crystal & space group & case & experimental value & theory & remark & result \\
\hline
NbTiMo₄ & P3m1, #156 & - & - & optB86b-vdW & doubtful: the average over energy may be far from the value at the Fermi level itself, and can even change the other way & average DOS within approximately ±0.2 eV of the Fermi level 0.715 states/eV per atom \\
Lu3CuO6 & P-1 & - & - & HSE06 & - & calculated band gap 2.0 eV \\
Co2TaSi2 & I4/mmm & - & - & PET-OMat-S (machine-learned potential) & - & E_f -0.5 eV per atom \\
Fe₃Ir & Pm-3n, #223 & - & - & PBEsol & - & bulk modulus B 183 GPa \\
Li₂MgCdN₂ & R3m, #160 & - & - & HSE06 & - & calculated band gap 1.4 eV \\
Cd₂Mg₃ZnO₆ & P1, #1 & - & - & r2SCAN & - & Debye temperature from elastic constants 388.8 K \\
Ti₄AlSiN₂ & P-6m2, #187 & - & - & PBEsol & - & bulk modulus B 178 GPa \\
MgAu5As & P4/mmm & - & - & MACE-MPA-0 (machine-learned potential) & - & VRH shear modulus G 16.00 GPa; E_VRH 45.33 GPa; elastic constant C11 108.8 GPa; elastic constant C12 78.51 GPa; elastic constant C13 83.56 GPa; elastic constant C33 109.7 GPa \\
Cs₂InSb & Amm2, #38 & - & - & PBE0-1/3 & - & volume 49 Å3/atom \\
KBrF6 & R-3m & - & - & r2SCAN & - & lowest ω_opt(Γ) (< 0 if imaginary) -36.13 cm^-1 \\
Ba₂MnZn₂As₂O₂ & I4/mmm, #139 & +1% equibiaxial strain in (001) & - & PBEsol & - & average DOS within approximately ±0.2 eV of the Fermi level 0.286 states/eV per atom; spin polarisation in the vicinity of the Fermi level -67.64 %; largest on-site spin moment 3.951 μB; E(ε) − E(0) 0.347 meV/atom; half-trace of the in-plane stress tensor (compression negative) 0.735 GPa \\
NiMoO₃ & R-3, #148 & - & - & PBEsol+SOC & - & calculated band gap 0.0 eV \\
Sr₂IrCd & Cm, #8 & +1.5% equibiaxial strain in (001) & - & MACE-MPA-0 (machine-learned potential) & without LO-TO splitting & highest optical phonon frequency at Γ 155 cm^-1 \\
Nb₂MoZn & P4/mmm, #123 & -0.75% strain applied along the [110] axis & - & HSE06 & doubtful & ⟨vF⟩ 5.131 10⁵ m/s \\
CdAsS2Br & C2/m & - & - & r2SCAN & - & length of lattice vector a 13.06 Å; b 3.767 Å; unit-cell edge length c 9.849 Å; crystallographic density Dx 4.542 g/cc; mean nearest-neighbour (NN) spacing 2.474 Å; cell angle beta (conventional cell) 91.64 degrees \\
GdVO₄ & P2/c, #13 & using the GdTaO₄ cell parameters & unstrained GdVO4 (I41/a): highest zone-centre phonon = 830 cm⁻¹ (Raman) & PBEsol & without LO-TO splitting & highest optical phonon frequency at Γ 804 cm^-1 \\